Simulation summary

When hexagonal LaPdTe (No. 187) is calculated with r²SCAN, the cell length a is 4.572 Å, the c is 4.237 Å, the crystallographic density D$_x$ is 8.072 g/cm³ and the ⟨d$_{NN}$⟩ is 2.888 Å.
When tetragonal Ag$_3$Te$_2$ (No. 99) is calculated with r²SCAN, the cell length a is 4.345 Å, the c is 6.646 Å, the crystallographic density D$_x$ is 7.660 g/cm³ and the ⟨d$_{NN}$⟩ is 2.847 Å.
We ran r²SCAN on tetragonal Y$_3$PdLi$_2$ (No. 123) and found that its cell length a is 3.617 Å, its c is 11.15 Å, its crystallographic density D$_x$ is 4.406 g/cm³, its ⟨d$_{NN}$⟩ is 3.126 Å and its average distance d$_{avg}$ from Li to the 8 nearest atoms is 3.224 Å.
We ran rVV10 on TlGaSSe (P63mc) (+3.6% biaxial strain in the (0001) plane) and found that its cell length a is 4.064 Å, its c is 15.81 Å, its crystallographic density D$_x$ is 5.658 g/cm³, its ⟨d$_{NN}$⟩ is 2.611 Å, its d$_{min}$(Tl–first shell) is 2.701 Å and its longest center-to-vertex distance in the Tl coordination polyhedron is 2.747 Å.
When trigonal BaAg$_2$S$_2$ (No. 164) is calculated with r²SCAN, the cell length a is 4.385 Å, the c is 7.241 Å, the crystallographic density D$_x$ is 5.746 g/cm³, the ⟨d$_{NN}$⟩ is 2.758 Å and the average distance d$_{avg}$ from Ba to the 6 nearest atoms is 3.138 Å. When it is measured, a = 4.386, c = 7.194 Å (X-ray diffraction).
We ran GGA-PBEsol on Ba3Ti2S6 (I4/mmm) (-0.5% biaxial strain in the (001) plane) and found that its cell length a is 4.696 Å, its c is 24.33 Å, its crystallographic density D$_x$ is 4.335 g/cm³, its ⟨d$_{NN}$⟩ is 2.552 Å, its d$_{min}$(Ba–first shell) is 3.114 Å and its longest center-to-vertex distance in the Ba coordination polyhedron is 3.775 Å.
When trigonal Pb$_5$SnS$_5$Te (No. 156) (biaxial ε$_∥$ = -1%, (11-20) plane) is calculated with r²SCAN+rVV10, the cell length a is 4.110 Å, the c is 22.63 Å, the crystallographic density D$_x$ is 7.168 g/cm³, the ⟨d$_{NN}$⟩ is 2.865 Å, the d$_{min}$(S–first shell) is 2.834 Å and the longest center-to-vertex distance in the S coordination polyhedron is 3.218 Å.
When Tl2H2I3Br (Fmm2) (-1% biaxial strain in the (001) plane) is calculated with HSE, the cell length a is 8.500 Å, the unit-cell parameter b is 11.19 Å, the c is 11.36 Å, the crystallographic density D$_x$ is 5.360 g/cm³, the ⟨d$_{NN}$⟩ is 2.253 Å and the d$_{min}$(H–first shell) is 1.522 Å.
When monoclinic Sc$_5$AlN$_6$ (No. 10) is calculated with r²SCAN, the cell length a is 5.450 Å, the unit-cell parameter b is 3.140 Å, the c is 7.689 Å, the crystallographic density D$_x$ is 4.237 g/cm³, the ⟨d$_{NN}$⟩ is 2.197 Å and the lattice angle β of the conventional cell is 90.25 °.
We ran r²SCAN on lithium niobate-type zinc metagermanate and found that its cell length a is 5.016 Å, its c is 13.05 Å, its crystallographic density D$_x$ is 6.516 g/cm³ and its ⟨d$_{NN}$⟩ is 1.892 Å.
We ran r²SCAN on D022 tantalum trialuminide and found that its cell length a is 3.835 Å, its c is 8.506 Å, its crystallographic density D$_x$ is 6.951 g/cm³, its ⟨d$_{NN}$⟩ is 2.712 Å and its average distance d$_{avg}$ from Al to the 12 nearest atoms is 2.813 Å. Experimentally, it has a = 5.433 Å (D0_22 type, larger face-centred cell) and a density of 7.02 g/cm³ (298 K).
When rhombohedral In$_2$Al$_5$P$_3$Sb$_4$ (No. 160) is calculated with r²SCAN, the cell length a is 4.233 Å, the c is 72.91 Å, the crystallographic density D$_x$ is 4.158 g/cm³ and the ⟨d$_{NN}$⟩ is 2.537 Å.